Formula & Symmetry & System & Theory & Remark & Result & experiment \\
\hline
Ga6 Mg5 Zn1(001) & Immm, #71 & 12.7 Å film & HSE06 & doubtful & density of states N(E) averaged over approximately E$_{F}$ ± 0.2 eV 0.300 states/eV per atom & - \\
Mg6 Y2 Zr1 & P6/mmm, #191 & - & HSE06 & - & density of states N(E) averaged over approximately E$_{F}$ ± 0.4 eV 0.679 states/eV per atom & - \\
monoclinic AlNbO4 & C2/m & Ni substituting for Al, 1 in 6 & PBEsol & - & cell length a 12.23 Å; cell length b 3.768 Å; unit-cell parameter c 6.454 Å; average distance from the dopant site to its 6 nearest neighbors 1.940 Å; lattice volume change on a per-atom basis 0.291 % & - \\
Ag4 Al3 & Immm, #71 & - & HSE06 & doubtful: it includes the strain energy of another functional's geometry & heat of formation -0.06 eV atom⁻¹ & - \\
In4AlPSb4 & Imm2 & - & PBEsol & - & polycrystalline transverse sound velocity 2.109 km s⁻¹; Debye temperature from elastic constants 222.2 K & - \\
B4 Mn3 & Immm, #71 & - & HSE06 & - & density of states N(E) averaged over approximately E$_{F}$ ± 0.2 eV 0.194 states/eV per atom; spin polarization near the Fermi level -5.04 %; max. atomic spin moment m$_{s}$ 3.013 Bohr magnetons & ordered moment = 2.92 μB (for Mn, the larger of two Mn sites' saturated moments, by neutron diffraction) \\
CaFe2BiO6 & R3 & - & CHGNet 0.3.0 (machine-learned potential) & - & Hill-averaged shear modulus G$_{H}$ 37.32 GPa; E$_{VRH}$ 91.80 GPa; elastic modulus C$_{11}$ 154.5 GPa; elastic modulus C$_{12}$ 73.45 GPa; elastic modulus C$_{13}$ 26.82 GPa; elastic modulus C$_{33}$ 50.07 GPa & - \\
Cu1 In1 Sn1 & F$\bar{4}$3m, #216 & Ga incorporated on the In sublattice (GaIn), 12.5% Ga & r2SCAN & doubtful & density of states N(E) averaged over approximately E$_{F}$ ± 0.4 eV 0.285 states/eV per atom & - \\
sudovikovite (PtSe$_{2}$) & - & vanadium incorporated on the Pt sublattice, 1 in 9 & HSE06+D3(BJ) & - & substitutional energy -0.90 eV & - \\
As2 Au1 Cs3 K2 & R$\bar{3}$m, #166 & - & HSE06 & - & electron band mass 0.22 mₑ & - \\
Cr1 K1 Te2 & R$\bar{3}$m, #166 & - & MACE-MPA-0 (machine-learned potential) & - & Hill-averaged shear modulus G$_{H}$ 18.19 GPa; E$_{VRH}$ 45.21 GPa; ν$_{H}$ 0.243; longitudinal sound speed in the polycrystalline material 3.351 km s⁻¹; polycrystalline transverse sound velocity 1.953 km s⁻¹; Debye temperature from elastic constants 207.2 K & - \\
Pb5Sn2S7 & P-1 & (001) surface, 9.2 Å film & PET-OMat-S (machine-learned potential) & - & surface energy 0.18 J/m2 & - \\
Al11 Au1 Mn1 & Cm, #8 & - & PBEsol+SOC & - & density of states N(E) averaged over approximately E$_{F}$ ± 0.4 eV 0.437 states/eV per atom & - \\
As2 La1 O8 Sr1 & I$\bar{4}$, #82 & - & HSE06 & - & density of states N(E) averaged over approximately E$_{F}$ ± 0.4 eV 0.608 states/eV per atom & - \\
MnNi2Cu & I4/mmm & (100) surface, 3.6 Å film & PBEsol & - & average nearest-neighbor distance 2.408 Å; film thickness measured between the outermost atomic centers 2.023 Å; shortest interatomic contact 2.385 Å & - \\
Be1 Li1 N1(001) & P2$_{1}$/c, #14 & 11.8 Å film & PBEsol & - & electron affinity (EA) 3.54 eV & - \\